L12 NbZn3; r²SCAN; volume per atom: 15 Å³/atom [expt.: volume 15.22 Å³/atom (diffraction)]